Q: What does HSE give for Ge at the As position (Ge_As) in Cu6Hg3As4S12 [#146] (Wyckoff position 3a (0, 0, 0.31))?
A: The (0/-1) charge transition level above the VBM is 0.04 eV and the (0/-1) charge transition level below the CBM is 1.21 eV.

Q: What does r²SCAN give for a (001)-oriented surface of HfAl2Ge [#139] (terminated by 2 Al over HfGe)?
A: The work function Φ is 4.40 eV.

Q: What does r²SCAN+U+rVV10 give for ZnMoF6 [#12]?
A: The layer thickness between outermost atomic planes is 2.48 Å, the d_interlayer (bulk) is 4.05 Å and the shortest interlayer contact is 2.82 Å.

Task: estimate the r²SCAN result for a (001)-oriented surface of La2Rh2Ga [#64] (terminated by Ga over La and, on the other side, terminated by La over 2 Rh).
Answer: averaged surface energy E_surf 1.24 J m-2 and mean tensile surface stress averaged over in-plane directions 2.0 N/m

Task: estimate the r²SCAN result for a (110)-oriented surface of CsCl-type nickel monosilicide (terminated by NiSi over NiSi).
Answer: direction-averaged surface stress (tensile positive) 5.5 N/m

Task: estimate the PBE0 result for N on O's site next to a vacancy of Y in cubic Y2O3 [Ia-3].
Answer: pair binding energy for N_O^+4 + V_Y^0 -> (N_O-V_Y)^+4 (energy released on pairing) 4.73 eV, pair binding energy for N_O^+2 + V_Y^0 -> (N_O-V_Y)^+2 (energy released on pairing) 5.57 eV, pair binding energy for N_O^+2 + V_Y^-1 -> (N_O-V_Y)^+1 (energy released on pairing) 5.41 eV, pair binding energy for N_O^0 + V_Y^0 -> (N_O-V_Y)^0 (energy released on pairing) 4.47 eV and pair binding energy for N_O^0 + V_Y^-3 -> (N_O-V_Y)^-3 (energy released on pairing) 0.09 eV

Task: estimate the r²SCAN+rVV10 with HSE06 band edges result for N at the Se position (N_Se) in In2TeSe4 [#87].
Answer: (0/-1) charge transition level above the VBM 0.79 eV and (0/-1) charge transition level below the CBM 1.26 eV

Q: What does HSE give for Ti at the Hf position complexed with Sc at the Hf position (Ti_Hf–Sc_Hf) in HZO [#7] (alloy in an ordered configuration) (remark: the host may rearrange around Sc_Hf–Ti_Hf(+2); another spin is within 0.1 eV)?
A: The magnetic moment (q = +2) is 3 μB.

Q: What does r²SCAN+rVV10 with HSE06 band edges give for a Bi-on-Se antisite defect (Bi_Se) in LaBi3Se6 [#11] (Wyckoff 2e, fractional coordinates (0.57, 0.25, 0.4), defect formation energy minimized over allowed chemical potentials) (remark: further charges may be stable)?
A: The E_form (E_F at midgap) is 0.88 eV.

Q: What does r²SCAN give for dilute B at the Si position (B_Si) in Ti4GeSi3 [#11]?
A: The enthalpy of solution at saturation is 1.29 eV and the volume change is -8.3 Å³ per solute atom.

Q: What does r²SCAN with HSE06 band edges give for N on O's site in CaTa2O(P4O13)(P2O7) [C2/m] (site 8j at 0.09 0.38 0.97)?
A: The luminescence band width at room temperature for capture of an electron by the defect with charge 0 is 0.88 eV.

Q: What does r²SCAN give for a (010)-oriented surface of Ta2As [#58] (terminated by Ta over TaAs)?
A: The work function Φ is 4.50 eV.

Task: estimate the r²SCAN+rVV10 result for the random-alloy phase of In0.111Ga0.889As [#216].
Answer: V/N 23.1 Å^3/atom

Task: estimate the HSE result for a (110)-oriented surface of La3BiO7 [#63] (terminated by half a layer of O over 2 O and La, from the bulk band edges).
Answer: EA 3.53 eV

Task: estimate the r²SCAN+U result for a (001)-oriented surface of orthorhombic yttrium orthoferrite (terminated by O over 2 O and Y).
Answer: surface energy γ 1.49 J m-2

Q: What does r²SCAN give for N at the Te position complexed with N at the Te position (N_Te–N_Te) in cubic zinc telluride (remark: a lower state of N_Te–N_Te(-1) may be missing)?
A: The metastable (-1/-2) charge transition level above the VBM is 0.28 eV.

Q: What does r²SCAN+rVV10 give for a (001)-oriented surface of YPSe3S [#2] (terminated by Se over SeS)?
A: The E_cleav is 16.5 meV Å⁻² and the direction-averaged surface stress (tensile positive) is 0.1 N/m.

Q: What does r²SCAN give for a (110)-oriented surface of zircon-type terbium chromate(V) (terminated by 2 O over TbCr, pattern: 2 of 2 that end so)?
A: The surface energy γ is 0.81 J m-2.

Q: What does r²SCAN with HSE06 band edges give for F on O's site in SrBi6O4(PO4)4 [P-1] (site 2i at 0.32 0.91 0.9) (remark: further charges may be stable)?
A: The ZPL for capture of a valence-band hole (initial charge state -1) is 3.75 eV, the relaxation energy for hole capture in charge state -1 is 1.07 eV, the mean phonon energy of the q → q + 1 hole-capture transition with q = -1 is 46 meV, the S (Huang–Rhys, lower bound) for h⁺ capture at q = -1 is 23.0, the classical nonradiative hole-trapping barrier (defect charge -1 before capture) is 1.69 eV and the emission maximum assuming radiative hole capture by a center of charge -1 is 2.69 eV.

As measured, V6O13 (Pc) has a volume of 11.54 Å³/atom (95 K, diffraction).
Q: What does r²SCAN+U give for V6O13 [Fmmm]?
A: The V/N is 11.4 Å^3/atom.

Q: What does r²SCAN with HSE06 band edges give for Ti on Sc's site in ScTiSbO6 [P-31c]?
A: The unpaired electron count at charge +1 is 0.00, the unpaired electron count at charge 0 is 1 and the unpaired electron count at charge -1 is 2.

Q: What does HSE give for N at the O position (N_O) in InGaO3 [#148] (remark: further charges may be stable)?
A: The (0/-1) charge transition level above the VBM is 2.16 eV and the (0/-1) charge transition level below the CBM is 1.26 eV.

Task: estimate the r²SCAN+rVV10 with HSE06 band edges result for Mg on In's site in AgIn2PSe2 [I-4m2].
Answer: (0/-1) charge transition level above the VBM 0.06 eV and (0/-1) charge transition level below the CBM 0.80 eV

Task: estimate the r²SCAN with HSE06 band edges result for a Si-site vacancy (V_Si) in 4H-silicon carbide (Wyckoff position 2a (0, 0, 0)).
Answer: unpaired electron count at charge +2 0.00, unpaired electron count at charge +1 1, unpaired electron count at charge 0 0.00, unpaired electron count at charge -1 3, unpaired electron count at charge -2 2 and unpaired electron count at charge -3 1